Simulation summary

| Crystal | Space group | Case | Method | Remark | Result | measured |
|---|---|---|---|---|---|---|
| Ag3In2BiO6 | C2/m | - | DFT-PBE | - | bulk modulus 100 GPa | - |
| monoclinic S2 Se3 Sn3 Te1 | Cm | nanosheet, 1 layer | PET-OMAD-S (machine-learned potential) | doubtful: it includes the strain energy of another functional's geometry | energy of formation -0.31 eV/atom | - |
| tetragonal hafnium silicate (HfSiO4) | I41/amd | - | DFT (LDA) | - | energy of formation -3.55 eV/atom | formation enthalpy -2050 kJ/mol (powder, 298 K, drop solution calorimetry) |
| Sn3S5Se | R3 | - | PBEsol+D3(BJ) | - | mean electron mass 0.34 m_e | - |
| cubic thallium (Tl) | Im-3m | (1 1 1) facet, 5.7 Å film | DFT-PBE | doubtful | density of states within about 0.2 eV of the Fermi level 0.575 states/eV per atom | - |
| Fe | - | (111) film, about 8 Å thick | DFT-PBEsol | doubtful | work function 5.30 eV | - |
| hexagonal indium (In) | P63/mmc | (10-10) facet, 8.7 Å film | MACE-MPA-0 (machine-learned potential) | doubtful: this method may have relaxed the cell to another structure than the given one | surface energy 0.31 J/m2 | In (I4/mmm): mean surface energy 0.674 J/m² (high temperature, near melting point) |
| trigonal Ge3 Si8 Sn1 | P3m1 | P substitutional on Si (site 5 of 8), 1 in 24 | DFT-PBEsol | - | substitution energy 0.27 eV | - |
| trigonal Ag1 Cu2 | P-3m1 | (10-10) facet, 7.0 Å film | DFT-r2SCAN | - | work function 4.46 eV | - |
| ScAlN2 | P4/mmm | - | DFT (LDA) | - | shear modulus (Hill average) 187.4 GPa; Young's modulus (Hill average) 445.6 GPa; energy of mixing from ScN and AlN in the Fm-3m structure 189.1 meV/atom; Poisson's ratio (Hill average) 0.189; longitudinal speed of sound in a polycrystal 10.68 km/s; transverse speed of sound in a polycrystal 6.611 km/s | - |
| rhombohedral C1 Hf1 N1 Zr1 | R3m | P substitutional on C, 1 in 7 | DFT (LDA) | - | density of states within about 0.4 eV of the Fermi level 0.254 states/eV per atom | - |
| trigonal C1 Hf1 N2 Nb2 | P-3m1 | (10-10) facet, 10.9 Å film | DFT-PBEsol | - | calculated band gap 0.00 eV | - |